DFT results

crystal & space group & case & method & remark & mean atomic volume [Å³/atom] & measured \\
\hline
H$_6$SeSBr$_2$ & R3m & -0.5% biaxial strain in the (0001) plane & rev-vdW-DF2 & - & 15.7 & - \\
TaCr$_2$Ga & P4/mmm & - & PET-OMat-S (machine-learned potential) & - & 14.3 & - \\
Ga$_3$AsSb$_2$ & Cm & - & r²SCAN & - & 21.9 & - \\
Dy$_2$Pt$_5$Si$_2$ & P4/mmm & - & PET-OMat-S (machine-learned potential) & - & 17.4 & - \\
LiYbSi & P-6m2 & - & r²SCAN & - & 20.4 & - \\
Ag$_{10}$Te$_4$SeS & C2 & at 3 GPa & PBEsol & - & 22.7 & - \\
Ca$_2$RuO$_4$ & Cmce & - & MACE-MPA-0 (machine-learned potential) & - & 12.7 & Ca2RuO4 (Pbca): volume 12.69 Å³/atom (diffraction) \\
HgCd$_6$Se$_5$Te$_2$ & R3m & - & PBEsol & - & 30.0 & - \\
Rh$_3$Cu$_2$ & R$\bar{3}$m & - & TM & - & 12.9 & - \\
CdFeC$_2$O$_6$ & R$\bar{3}$ & spins alternating (10-10) planes & PBEsol & - & 10.4 & - \\
In$_6$PAs$_5$ & C222 & +1% biaxial strain in the (100) plane & r²SCAN & - & 28.3 & - \\
Au2CdGeSe2Te2 & Fmm2 & - & PET-OMAD-S (machine-learned potential) & - & 28.2 & - \\
ZrS$_3$ & P2$_1$/m & -0.75% uniaxial strain along [001] & GFN1-xTB (tight binding) & doubtful: it relaxed to a cell whose proportions differ from the given one's by over 8% & 18.9 & - \\
MnFe$_4$Al$_3$ & P4/mmm & -1% uniaxial strain along [001] & PET-OMat-S (machine-learned potential) & - & 11.5 & - \\
LaN2 & Fm-3m & - & PET-OMat-S (machine-learned potential) & - & 17.1 & - \\
Mg2Cd3Se3Te2 & R3m & -3% biaxial strain in the (10-10) plane & PET-MAD-S 1.6+D3(BJ) (machine-learned potential) & - & 29.0 & - \\